Calculated properties

Formula & Symmetry & System & Method & Remark & Result & lab value \\
\hline
ScZn$_2$ & P6/mmm & point defect $\mathrm{V_{Sc}}^{0}$, 36-atom cell & r2SCAN & - & density of states within about 0.4 eV of the Fermi energy 0.596 states/eV per atom & - \\
Ba2Ir2SnSi & P4mm & Sb substituting for Sn, 1 in 4 & HSE06 & - & density of states within about 0.4 eV of the Fermi energy 0.480 states/eV per atom & - \\
α-AgGaO2 & R-3m & - & HISS & - & computed largest gap near E$_F$ 2.921 eV; computed HOMO-LUMO gap 2.921 eV & optical gap = 2.38 eV (optical onset) \\
La$_4$Sn$_3$ & I$\bar{4}$3d & point defect $\mathrm{Al_{Sn}}$, 1 in 12 & PBEsol+D3(BJ) & doubtful: it includes the strain energy of another functional's geometry & substitutional energy 1.9 eV & - \\
CaMg6ZnO8 & P4/mmm & neutral Li interstitial, 32-atom cell & r2SCAN & doubtful & cell spin magnetic moment 0.111 μ_B; maximum site-projected spin moment 0.037 μ_B & - \\
Ti$_4$Rh$_2$Pt$_2$CuAg$_3$Al$_4$ & I$\bar{4}$2m & - & HISS+SOC & - & computed band gap 0.0 eV & - \\
V$_7$W$_2$Mo$_2$ & C2/m & (100) surface plane, 16.2 Å film & PET-OMAD-S (machine-learned potential) & - & surface energy γ 3.2 J/m^2 & - \\
LaY$_4$Ag & P4/mmm & (101) surface plane, 10.4 Å film & mBEEF & doubtful: it includes the strain energy of another functional's geometry & surface energy γ 1.0 J/m^2 & - \\
B4PAsSb2 & R3m & - & r2SCAN & - & lattice parameter a 3.512 Å; c-axis lattice parameter 34.50 Å; ρ$_{calc}$ 5.307 g/cm^3; mean distance to the closest neighbouring atom 2.078 Å; shortest nearest-neighbor distance 1.937 Å & - \\
FePt$_2$Au & - & film with its surfaces parallel to the (11$\bar{2}$0) planes, about 8 Å thick, with Li for the outermost Au & r2SCAN & - & net magnetization 1.0 μ_B/atom & - \\
SrAg$_3$Ga$_2$ & C2/m & (110) surface plane, 4.1 Å film & HSE06 & doubtful: it includes the strain energy of another functional's geometry & surface energy γ 0.8 J/m^2 & - \\
BaMg$_2$P$_2$O$_8$ & P$\bar{3}$ & (10$\bar{1}$1) surface plane, 12.0 Å film & BEEF-vdW & doubtful: it includes the strain energy of another functional's geometry & surface energy γ 0.5 J/m^2 & - \\
Ba2Au3Ga4Ge & P-4m2 & - & r2SCAN+SOC & - & density of states within about 0.4 eV of the Fermi energy 0.467 states/eV per atom & - \\
Zr$_2$Sn & Pnma & (001) surface plane, 4.6 Å film & HSE06 & - & computed band gap 0.0 eV & - \\
Mg$_2$Ga & R32 & (10$\bar{1}$0) surface plane, 7.7 Å film & HSE12 & - & density of states within about 0.2 eV of the Fermi energy 0.290 states/eV per atom & - \\
In$_2$Ga$_2$Al$_3$N$_7$ & Cm & point defect $\mathrm{Ga_{Al}}^{0}$ (site 1 of 3), 28-atom cell & M05 & - & computed largest gap near E$_F$ 3.368 eV; computed HOMO-LUMO gap 3.368 eV & - \\